r2SCAN run on Cu5 Li2 O14 Si4 (P1̄, no. 2) finished: V/N = 10.8 Å³/atom; vs measured: volume = 10.82 Å³/atom (diffraction)
r²SCAN+rVV10 run on GaTeSe2 (Pm) finished: V/N = 29.1 Å³/atom
r2SCAN run on Al2 Mn1 Rh3 (P3̄m1, no. 164) finished: V/N = 13.5 Å³/atom
r2SCAN run on Mg5Zn4Ga (P4/mmm) finished: V/N = 17.6 Å³/atom
r2SCAN run on Mn2 Ni1 Zn1 (P4mm, no. 99) finished: V/N = 13.0 Å³/atom
r2SCAN run on Fe2 Ni3 (R3̄m, no. 166) finished: V/N = 11.1 Å³/atom
r2SCAN run on La2 Li2 O2 Se1 Te1 (P4mm, no. 99) finished: V/N = 20.4 Å³/atom
r²SCAN+U run on Cr3 K1 O5 (C2/m, no. 12) finished: V/N = 11.4 Å³/atom
r2SCAN run on Cu1 Ir1 Rh2 (P4/mmm, no. 123) finished: V/N = 13.3 Å³/atom
r2SCAN run on Nb6 Ni1 Ru1 (I4/mmm, no. 139) finished: V/N = 16.6 Å³/atom
r²SCAN+U run on Sr2CoRhO5 (Cmc21) finished: V/N = 12.8 Å³/atom
r2SCAN run on Sb1 Sc2 Se1 (P4/mmm, no. 123) finished: V/N = 23.1 Å³/atom
r2SCAN run on Sc8RuGa2 (C2/m) finished: V/N = 21.1 Å³/atom
r²SCAN+rVV10 run on Cs2KTlBi2 (Ibam) finished: V/N = 44.9 Å³/atom
r²SCAN+U run on Ce1 Mn1 O4 (I4̄m2, no. 119) finished: V/N = 14.1 Å³/atom
r2SCAN run on Al1 La1 Mg2 (F4̄3m, no. 216) finished: V/N = 24.3 Å³/atom